{"formula": "Fe6AlSn", "sg": "P4/mmm", "xc": "r2SCAN meta-GGA", "net moment [μB/atom]": 1.9}
{"formula": "Al₆Fe₅", "sg": "Immm", "case": "(011)-oriented surface", "xc": "r2SCAN meta-GGA", "surface energy [J/m2]": 1.9}
{"formula": "cadmium(II) telluride", "sg": "P6₄22", "expt.": "CdTe (F-43m): band gap 1.44 eV", "xc": "r²SCAN+rVV10", "calculated band gap [eV]": 0.6}
{"formula": "tephroite (dimanganese silicate)", "expt.": "density 4.11 g/cm³ (orthorhombic, 298 K)", "xc": "r²SCAN+U", "density [g/cm³]": 4.12, "energy above competing phases [meV/atom]": -30}
{"formula": "Sn₂Ta₂Ti₇C₆As₂", "sg": "P2/m", "xc": "r2SCAN meta-GGA", "volume [Å³/atom]": 14}
{"formula": "Hf₃MnSe₇", "sg": "C2/m", "xc": "r²SCAN+rVV10", "volume [Å³/atom]": 24}
{"formula": "PdTaCu₂Te₄", "sg": "P4̄2m", "xc": "r2SCAN meta-GGA", "energy of formation [eV/atom]": -0.3}
{"formula": "SbO₃H", "sg": "P1̄", "case": "(001)-oriented surface", "xc": "r²SCAN+D4", "surface energy [J/m2]": 0.3}
{"formula": "TiGa₂Ba₄TeO₁₂", "sg": "R3̄m", "xc": "HSEsol", "calculated band gap [eV]": 2.9}
{"formula": "Ba3Si4S", "sg": "I4/mcm", "xc": "HSE06 with spin-orbit coupling", "excess of the least direct gap over the band gap by HSE06 with spin-orbit coupling [eV]": 0.00, "narrowing of HSE06's band gap by spin-orbit coupling [eV]": 0.00}
{"formula": "CuAu-type GaInAs₂", "case": "(001)-oriented surface", "xc": "r²SCAN+rVV10", "surface energy [J/m2]": 0.9}
{"formula": "magnesium bismuthate", "sg": "P3̄1m", "case": "(0001)-oriented surface, slab: large", "xc": "the study of adsorption in HSE06 (starting from r²SCAN's structures)", "remark": "at this coverage", "adsorption energy of OH by HSE06 [eV]": 2.82}